Simulation summary

According to PBEsol, a two-dimensional (2D) nanosheet of AlCl3 (biaxial strain ε_∥ = -1%) (remark: doubtful) has a harmonic average of the effective mass of holes over crystal directions of 1.524 m_0.
According to rev-vdW-DF2, Ge2VSbTe5 [#156] has a volume per atom of 27.8 Å3/atom.
According to optB86b-vdW, BaSrZr2O6 [#38] (+1.5% [010]/[001] shear strain) has a calculated direct gap E_g,dir of 3.599 eV.
At the GFN1-xTB (tight binding) level, ordered GaP0.75As0.25 [#38] shows a bulk modulus B of 66 GPa.
At the PBEsol level, GeSi6C7 [R3m] shows an E_form of -0.18 eV atom⁻¹.
According to PBEsol, ordered Sn1.5Ge1.5N4 [#44] has a volume per atom of 11.6 Å3/atom.
According to PBEsol, HfNb2N3 [P-3m1] has a volumetric mass density of 10.44 g/cm^3, a mean NN distance of 2.205 Å, a lattice constant a of 3.115 Å, a lattice constant c of 7.690 Å and a mean distance between the hafnium site and the 6 closest atoms of 2.219 Å.
According to PBE, a two-dimensional (2D) nanosheet of AlP (remark: without LO-TO splitting) has a highest optical phonon frequency at Γ of 524 cm-1.
According to PBE0@PBE, BaPbSr2Hf4O12 [#139] ((001) in-plane biaxial strain of +0.5%) has a calculated bandgap energy of 5.77 eV.
According to SCAN, LuScTi2O7 [#15] (remark: doubtful: it includes the strain energy of another functional's geometry) has an E_form of -3.64 eV atom⁻¹.
According to PBEsol, In2GaAlO4 [#164] has an E_form of -1.89 eV atom⁻¹.
At the MACE-MPA-0 (machine-learned potential) level, ZrGeSi2O8 [#156] shows an E_form of -2.68 eV atom⁻¹.
At the LAK level, CdSnO3 [C2/m] shows a calculated direct gap E_g,dir of 1.248 eV. Measurements on CdSnO3 (Pnma) find a band gap of 3.0 eV (powder).
According to r2SCAN, NiGe [#59] (remark: doubtful: it includes the strain energy of another functional's geometry) has an E_form of -0.14 eV atom⁻¹.
At the PBE level, a two-dimensional (2D) nanosheet of BiSbSeTe2 (remark: doubtful) shows an EA of 4.49 eV.
At the SevenNet-0 (machine-learned potential) level, α-NaVO3 [C2/c] (+1% biaxial strain in the (100) plane, other dimensions held) shows a strain energy of 0.729 meV/atom and a mean in-plane stress σ_∥ (positive = tensile) of 0.749 GPa.
According to r2SCAN, beta-brass (CuZn) [#221] has a density of states within about 0.2 eV of the Fermi energy of 0.235 states/eV per atom and an average electron speed at the Fermi level of 14.05 10⁵ m/s.
At the PBEsol level, Ga5AlP4As2 [Cm] (-1.5% biaxial strain in the (100) plane) shows a lattice constant a of 17.19 Å, a b-axis lattice constant of 3.841 Å, a lattice constant c of 7.686 Å, a volumetric mass density of 4.360 g/cm^3, a mean NN distance of 2.359 Å and a minimum distance from As to its nearest neighbors of 2.414 Å.
According to PBE, PbV2O6 [#62] (+3.6% [001]/[010] shear strain) has a calculated bandgap energy of 1.98 eV. Experimentally, unstrained PbV2O6 (Pnma) has a band gap of 2.6 eV.
At the MACE-MPA-0 (machine-learned potential) level, 6H-SiC [P63mc] (+2% biaxial strain in the (0001) plane) shows a volume per atom of 10.9 Å3/atom. When unstrained SiC (6-layer polytype, P63mc) is measured, the volume is 10.36 Å³/atom (diffraction).
According to LDA, SnSi2O6 [#5] (+2% strain along [100], no Poisson relaxation) has a mean NN distance of 1.654 Å, a minimum distance from Si to its nearest neighbors of 1.615 Å and a maximum first-shell Si–neighbour separation r_max of 1.633 Å.
According to LDA, ordered Cd0.8Hg0.2S [#8] has a calculated direct gap E_g,dir of 0.474 eV.
At the PBEsol level, PdNiGe2 [P21/m] (-3% biaxial strain in the (010) plane) shows a lattice constant a of 5.355 Å, a b-axis lattice constant of 3.658 Å, a lattice constant c of 5.808 Å, a volumetric mass density of 9.060 g/cm^3, a mean NN distance of 2.375 Å and a minimum distance from Ge to its nearest neighbors of 2.312 Å.
According to revPBE+D3(BJ), RbKO [#129] has a volume per atom of 24.8 Å3/atom.
At the MACE-MPA-0 (machine-learned potential) level, Pt4IrAl3 [P3m1] (remark: without LO-TO splitting) shows a highest optical phonon frequency at Γ of 369 cm-1.
According to PET-OMat-S (machine-learned potential), CeAg2Ga2 [#139] has a bulk modulus B of 60 GPa.
According to PET-OMat-S (machine-learned potential), HfVO4 [#65] has a volume per atom of 11.5 Å3/atom.
According to PBEsol, GaAlNAs [P3m1] has a volume per atom of 16.5 Å3/atom.
At the PW91 level, rutile (TiO2) ((001) in-plane biaxial strain of -3%) shows a volume per atom of 10.2 Å3/atom. In experiments on unstrained TiO2 (P42/mnm), the volume is 10.41 Å³/atom (diffraction).
According to SevenNet-l3i5 (machine-learned potential), hexagonal MnTe ((0001) in-plane biaxial strain of -2%) (remark: doubtful: it relaxed to a cell whose proportions differ from the given one's by over 8%) has a strain energy of 5.044 meV/atom and a mean in-plane stress σ_∥ (positive = tensile) of -1.692 GPa.
At the PBE level, GdYBi2 [#166] (cell parameters taken from GdYSb2) shows a mean NN distance of 3.114 Å and a mean distance between the bismuth site and the 6 closest atoms of 3.119 Å.
At the revTPSS level, L12 Fe3Ni shows a density of states within about 0.2 eV of the Fermi energy of 1.265 states/eV per atom, a spin polarisation near the Fermi level of -5.67 % and a maximum atom-resolved spin moment of 2.113 μB.